Calculated properties

* Ac3Si (#194): PET-OMat-S (machine-learned potential) elastic constant C44 20.20 GPa, Poisson's ratio (Hill average) 0.409
* cubic In2Ge2O7, +1% (001) biaxial strain: r2SCAN density 6.874 g/cm³, mean distance to the nearest neighbour 1.956 Å, shortest distance from In to its first shell of neighbours 2.122 Å, longest distance from In to its first shell of neighbours 2.122 Å, strain normal to the (001) plane -0.630 %
* ordered Ge0.875Sn0.125S0.5Se0.5 (#65): MACE-MPA-0 (machine-learned potential) lowest optical phonon at the zone centre (negative if imaginary) -121.3 cm⁻¹
* Mn6AuGaC2 (P4/mmm), +1% biaxial strain in the (100) plane: PW91 magnetic moment 1.50 μB/atom
* HfZrTiSe6, isolated sheet, isotropic in-plane strain of +2.4%: r2SCAN ionization potential 5.95 eV
* CoAgAl2 (#123), uniaxial [001] strain of +2%: MACE-MPA-0 (machine-learned potential) lowest optical phonon at the zone centre (negative if imaginary) 78.74 cm⁻¹
* Fe3Co2Pd (#123): PET-OMat-S (machine-learned potential) formation energy -0.03 eV/atom
* ordered Rb0.6Na0.4Br (#139): r2SCAN+D3(BJ) hole mass (harmonic mean over directions) 1.648 m_e
* Ti4Si3Ge (C2/m): r2SCAN (remark: doubtful: it includes the strain energy of another functional's geometry) formation energy -0.51 eV/atom
* ZrSn4S8Se2 (#156): r2SCAN calculated smallest direct gap 1.353 eV
* NbO2 (#61), +2% (001) biaxial strain: PBE volume 11.2 Å³/atom [experimental value: unstrained NbO2 (I41/a): volume 11.72 Å³/atom (diffraction)]
* RbAgIn2Br8 (P-1), at 4 GPa: r2SCAN calculated smallest direct gap 1.419 eV